According to MS2, a 2D form of orthorhombic SeSn (space group Pnma, orthorhombic) (3 layers) has an ionization energy of 4.46 eV. In the lab, SeSn (orthorhombic (GeS-type, Pnma)) shows an ionisation energy of 4.92 eV ((100) face, XPS secondary cut-off).

At the HSE06@PBE level, the (0 1 0) surface of Ge₅S₂Te₃ (space group Cm, monoclinic) (8.0 Å film) shows an electron affinity of 3.79 eV.

According to DFT (PBE), the (0 0 1) surface of CrB-type CaSi (space group Cmcm, orthorhombic) (9.7 Å film) has a surface energy of 0.78 J/m2.

At the PBE0 level, cinnabar CdTe (space group P3₁21, trigonal) shows a calculated widest gap near the Fermi level of 1.617 eV and a calculated gap between filled and empty levels of 1.617 eV. As measured, CdTe (F-43m) has a band gap of 1.56 eV (bulk).

According to DFT (PBEsol), Hf₂N₄VZr (space group Cmmm, orthorhombic) has a mean distance from Zr to its 6 nearest neighbours of 2.262 Å.

At the DFT (PBEsol) level, a silicon atom occupying a gallium lattice site (site 2 of 2) in Al₃Ga₂InP₆ (space group Pm, monoclinic) (1 in 4) (remark: doubtful) shows a substitution energy of 1.28 eV.

At the r²SCAN+rVV10 level, the (1 1 0) surface of D03 CoFe₃ (4.0 Å film) (remark: doubtful: it includes the strain energy of another functional's geometry) shows a surface energy of 2.78 J/m2.

According to PBE+D3(BJ), Mo4Se5Te3 (space group P3m1) has a lattice constant a of 3.358 Å and a lattice constant c of 26.17 Å.